1. Ti2ZrMoSi4 in Pm, no. 6, -3% uniaxial strain parallel to [001]: PW91 average DOS within approximately ±0.2 eV of the Fermi level 0.599 states/eV per atom
2. RuCo2NiSi8 in Cmmm, no. 65: DFT (PBEsol) average DOS within approximately ±0.4 eV of the Fermi level 0.333 states/eV per atom
3. ordered Cd0.2Zn0.8Te in I-4m2, no. 119: DFT (PBE) CBM effective mass 0.09 mₑ
4. wurtzite gallium monoarsenide, biaxially strained by +2.4% in the (0001) plane, cell otherwise fixed: DFT (PBE) (remark: without LO-TO splitting) ω_max(Γ) 232 cm⁻¹ [experimental value: GaAs (P63mc): highest zone-centre phonon = 267 cm⁻¹ (nanostructure, Raman scattering at room temperature)]
5. tausonite (strontium titanium trioxide), -2.4% uniaxial strain parallel to [110]: DFT (PBE) (remark: doubtful) mh* (harmonic average over directions) 1.196 mₑ
6. B2 ruthenium monoaluminide, +3% equibiaxial strain in (001): CHGNet 0.3.0 (machine-learned potential) volume 13.8 Å³/atom [experimental value: unstrained RuAl (Pm-3m): volume = 13.39 Å³/atom (diffraction)]
7. ordered Sn0.2Si0.8C in P3m1, no. 156, sheared by +3.38% between the [1-100] and [11-20] axes: GW (G0W0 from PBE) calculated band gap 1.26 eV
8. Ti5Ge3 in P6_3/mcm, no. 193, +1% equibiaxial strain in (0001): DFT (PBEsol) volume 15.9 Å³/atom [experimental value: unstrained Ti5Ge3 (P63/mcm): volume = 16.06 Å³/atom (diffraction)]
9. AlCu in P4/mmm, no. 123, -1.5% uniaxial strain parallel to [110]: DFT (PBEsol) volume 13.0 Å³/atom [experimental value: unstrained AlCu (C2/m): volume = 14.03 Å³/atom (diffraction)]
10. cubic perovskite GeTiO3: DFT (PBE) modulus of rigidity (Hill average) 82.74 GPa, E_VRH 215.4 GPa, C11 307.2 GPa, C12 117.5 GPa, C44 75.54 GPa
11. ordered Nb0.75Ta0.25O2 in Cmmm, no. 65, using the Nb3VO8 cell parameters: r2SCAN meta-GGA (remark: doubtful) average nearest-neighbor distance at the 6-coordinate Ta site 1.993 Å
12. tungsten dinitride (WN2) in P-6m2, no. 187: HSE06 hybrid DFT calculated band gap 1.70 eV
13. fcc La in Fm-3m: DFT (PBE) ⟨vF⟩ 4.091 10⁵ m/s, modulus of rigidity (Hill average) 14.53 GPa, E_VRH 36.52 GPa, total energy relative to the hexagonal close-packed (A3) phase -18.91 meV/atom, polycrystalline Poisson's ratio ν (Hill average) 0.256, aggregate compressional wave velocity VP 2.660 km/s [experimental value: Poisson's ratio = 0.28 (fcc, polycrystal, derived from measured elastic moduli); La (4-layer polytype, P63/mmc): shear modulus = 14.3 GPa (CRC handbook value), Young's modulus = 36.6 GPa (CRC handbook value); La (P63/mmc): longitudinal speed of sound = 2.69 km/s]
14. Ti2N2O in Cmc2_1, no. 36, sheared by +1.2% between the [100] and [001] axes: DFT-LDA (remark: doubtful) mh* (harmonic average over directions) 1.719 mₑ
15. Hf2ZrGeO8 in R3m, no. 160: r2SCAN+D3(BJ) mh* (harmonic average over directions) 1.104 mₑ
16. Zn2AsI in R3m, no. 160, biaxially strained by +2% in the (0001) plane, cell otherwise fixed: r2SCAN+D3(BJ) calculated lowest direct bandgap 0.745 eV
17. γ′-TiNi3: SevenNet-l3i5 (machine-learned potential) incompressibility 224 GPa
18. AgBiV4O12 in P-1, at 5 GPa: DFT (PBEsol) volume 11.6 Å³/atom
19. WMoS2Se2 in P3m1: optB88-vdW (remark: doubtful: it includes the strain energy of another functional's geometry) E_f -0.78 eV/atom
20. LuYSc2O6 in P4/mmm, no. 123, using the LuYAl2O6 cell parameters: DFT (PBE) average nearest-neighbor distance 2.003 Å, average nearest-neighbor distance at the 6-coordinate Sc site 1.851 Å
21. Ti2VCN2 in C2/m, no. 12, ordered C2/m structure: GFN1-xTB (tight binding) modulus of rigidity (Hill average) 113.2 GPa, E_VRH 292.7 GPa, max. Γ phonon freq. (computed cell) 587.2 cm⁻¹, relative energy vs. Immm ordering 36.64 meV/atom, polycrystalline Poisson's ratio ν (Hill average) 0.293, aggregate compressional wave velocity VP 8.073 km/s
22. ZrRuN2 in R-3m, no. 166, +1% equibiaxial strain in (0001): PET-OMAD-S+D3(BJ) (machine-learned potential) volume 10.3 Å³/atom
23. AuAlO2 in R-3m, no. 166, under 3 GPa: SevenNet-l3i5 (machine-learned potential) volume 11.0 Å³/atom
24. ordered Sn0.25Si0.75O2 in P3, no. 143: SevenNet-l3i5 (machine-learned potential) lowest optical-branch frequency at the BZ center (negative for an imaginary mode) -55.58 cm⁻¹
25. BaFe2HfO6 in P4/mmm, no. 123: DFT (PBEsol) volume 10.5 Å³/atom
26. ScPt3 in Pm-3m, on the lattice of YPt3: DFT (PBEsol) average nearest-neighbor distance 2.872 Å, average nearest-neighbor distance at the 12-coordinate Sc site 2.872 Å
27. CoNi3GeSi3 in Pm: DFT-LDA average DOS within approximately ±0.2 eV of the Fermi level 0.264 states/eV per atom
28. ordered In0.5Ga0.5P0.5Sb0.5 in Pmm2, no. 25, +0.8% equibiaxial strain in (010): DFT (PBEsol) ΔE vs. the undeformed cell 1.146 meV/atom, average in-plane normal stress (+ tensile, − compressive) 0.905 GPa
29. SiGe in C2/m: DFT-LDA volume 20.9 Å³/atom
30. IrNi2Cu in I4/mmm, no. 139: SCAN total magnetic moment per atom 0.41 μB/atom
31. silicon(IV) oxide (SiO2) in Fd-3m, no. 227, +2.4% [111] uniaxial strain, lateral dimensions fixed: DFT (PBEsol) lowest optical-branch frequency at the BZ center (negative for an imaginary mode) -48.18 cm⁻¹
32. NaFeNb2O6 in P4/mmm: MACE-MPA-0 (machine-learned potential) (remark: without LO-TO splitting) ω_max(Γ) 667 cm⁻¹